Simulation summary

Task: estimate the MACE-MPA-0 (machine-learned potential) result for Ti₂MoRh [Pm-3m].
Answer: volume 15.2 Å³/atom

Q: What does r2SCAN give for Ba₂SrRuS₆ [R-3]?
A: The density of states within about 0.2 eV of the Fermi level is 0.567 states/eV per atom, the spin polarisation near the Fermi level is -61.80 % and the largest spin moment on one atom is 1.729 μB.

Q: What does HSE06 give for Rh₄BiP₃S₄ [R3] (P1 order with 50% unlike pairs)?
A: The volume is 16.0 Å³/atom.

Q: What does r2SCAN+D3(BJ) give for C₁₀H₂₄P₂O₄ [C2/m] (+1% uniaxial strain along [001])?
A: The volume is 9.2 Å³/atom.

Task: estimate the rVV10 result for MnGa₂S₄ [P-3m1] (remark: not the ground state).
Answer: elastic constant C13 17.11 GPa, elastic constant C33 59.44 GPa, elastic constant C44 11.32 GPa, largest spin moment on one atom 4.270 μB and Poisson's ratio (Hill average) 0.285

Q: What does PBEsol give for Ag₇Cu [R-3m] (-1% biaxial strain in the (0001) plane)?
A: The density of states within about 0.2 eV of the Fermi level is 0.262 states/eV per atom and the mean in-plane stress, positive in tension is -2.132 GPa.

Task: estimate the PBEsol+DMFT result for TiRuSb₂O₈ [Amm2].
Answer: largest lasting moment of a d shell in the paramagnet 0.373 μB, largest instantaneous moment of a d shell 1.710 μB and mass enhancement of the quasiparticles 1.210

Q: What does r2SCAN give for Fe₅CoNi [Cm] (-4.5% biaxial strain in the (100) plane)?
A: The net moment is 2.37 μB/atom.

Task: estimate the CHGNet 0.3.0+D3(BJ) (machine-learned potential) result for CsKIn₂F₆ [R3] (+0.8% biaxial strain in the (10-10) plane).
Answer: volume 20.0 Å³/atom

Q: What does r2SCAN give for Mn₃Au₅ [Cmmm] (at 6 GPa)?
A: The density of states within about 0.2 eV of the Fermi level is 0.436 states/eV per atom, the spin polarisation near the Fermi level is -40.47 % and the largest spin moment on one atom is 4.330 μB.

Q: What does HSE06+D3 give for C₇H₄BrNO [P2₁]?
A: The theoretical band gap is 3.63 eV.

Task: estimate the HSE06 result for ZnPbHg₆S₈ [Pm].
Answer: theoretical smallest direct gap 1.455 eV

Q: What does HSE06 give for RbPbTe2 [I4/mcm]?
A: The density of states within about 0.2 eV of the Fermi level is 0.298 states/eV per atom.

Q: What does r2SCAN give for Ga₃Al₂As₄Sb [Cm]?
A: The energy of formation is -0.46 eV/atom.

Task: estimate the r2SCAN result for Y₄N₂STeSe [P-1] (P-1 order with 80% unlike pairs).
Answer: volume 23.2 Å³/atom

Task: estimate the evGW@r2SCAN result for NiMoF₆ [R-3] (-1.2% uniaxial strain along [0001]).
Answer: theoretical smallest direct gap 4.493 eV

Q: What does r2SCAN give for HfTaGe [I4/mmm]?
A: The density of states within about 0.2 eV of the Fermi level is 0.392 states/eV per atom.

Q: What does r2SCAN give for Hg3SbI3 [Pm]?
A: The density is 6.614 g/cm³, the mean distance to the nearest neighbour is 2.793 Å, the lattice constant a is 7.504 Å, the lattice constant b is 4.948 Å, the lattice constant c is 7.599 Å and the β of the conventional cell is 100.7 °.

Task: estimate the HSEsol result for Au₂InBi [P4/mmm] (-2.25% uniaxial strain along [100], other dimensions held) (remark: doubtful: the k-mesh, or the interpolation on it, may be too coarse).
Answer: density of states within about 0.2 eV of the Fermi level 0.392 states/eV per atom, mean Fermi velocity 10.24 10⁵ m/s, energy relative to the unstrained cell 3.028 meV/atom and uniaxial stress, positive in tension -1.846 GPa

Task: estimate the PBEsol result for Al₇N₅As₂ [R3m].
Answer: density of states within about 0.4 eV of the Fermi level 0.179 states/eV per atom

Task: estimate the HSE06 result for ScBiO₄ [Cmmm] (+1% biaxial strain in the (010) plane, other dimensions held).
Answer: mean distance to the nearest neighbour 2.096 Å, shortest distance from O to its first shell of neighbours 2.063 Å and longest distance from O to its first shell of neighbours 2.144 Å

Q: What does r2SCAN+rVV10 give for Cu₂NiSn [P4/mmm] (-4.5% uniaxial strain along [110], other dimensions held)?
A: The density of states within about 0.2 eV of the Fermi level is 0.384 states/eV per atom, the mean Fermi velocity is 7.870 10⁵ m/s, the energy relative to the unstrained cell is 25.78 meV/atom and the uniaxial stress, positive in tension is -15.22 GPa.

Task: estimate the LDA result for C26H12Br4GaS14 [P21/m] (+1.6% biaxial strain in the (001) plane, other dimensions held).
Answer: density of states within about 0.4 eV of the Fermi level 0.059 states/eV per atom

Q: What does PBEsol give for Ba₃RhC₃N₃ [P6₃/m] (+1.6% uniaxial strain along [11-20], other dimensions held)?
A: The mean electron mass is 0.75 m_e.

Task: estimate the PBEsol result for NiRhPdGa [F-43m] (+2% biaxial strain in the (001) plane).
Answer: density 10.70 g/cm³, mean distance to the nearest neighbour 2.574 Å, shortest distance from Pd to its first shell of neighbours 2.574 Å, longest distance from Pd to its first shell of neighbours 2.574 Å and strain normal to the (001) plane -3.169 %

In the lab, CrTe (NiAs type, P63/mmc) shows an ordered moment of 2.45 μB (for Cr).
Task: estimate the PBEsol result for CrTe [I-4m2] (remark: not the ground state).
Answer: density of states within about 0.4 eV of the Fermi level 0.438 states/eV per atom and largest spin moment on one atom 3.557 μB

Task: estimate the SCAN result for InB₇P₆As₂ [P3m1] (-0.8% biaxial strain in the (0001) plane).
Answer: density of states within about 0.4 eV of the Fermi level 0.101 states/eV per atom

Task: estimate the r2SCAN result for AgPdNiGa [Pmmm] (remark: doubtful).
Answer: mean Fermi velocity 3.939 10⁵ m/s

Q: What does PBEsol give for InCu2Sb [P21/m]?
A: The volume is 17.7 Å³/atom.

Task: estimate the r2SCAN result for Ni₅Ga₃ [Cmmm] (remark: doubtful: it includes the strain energy of another functional's geometry).
Answer: energy of formation -0.36 eV/atom

In the lab, unstrained TaCo2Al (Fm-3m) shows a saturation moment per atom of 0.375 μB.
Q: What does PBEsol+SOC give for TaCo₂Al [Fm-3m] (-1% biaxial strain in the (001) plane) (remark: doubtful: the smearing may have much effect on the result)?
A: The net moment is 0.47 μB/atom.

Q: What does r2SCAN give for Y2CuAgO4 [P-6m2]?
A: The lattice constant a is 3.516 Å, the lattice constant c is 11.89 Å, the density is 5.389 g/cm³ and the mean distance to the nearest neighbour is 2.022 Å.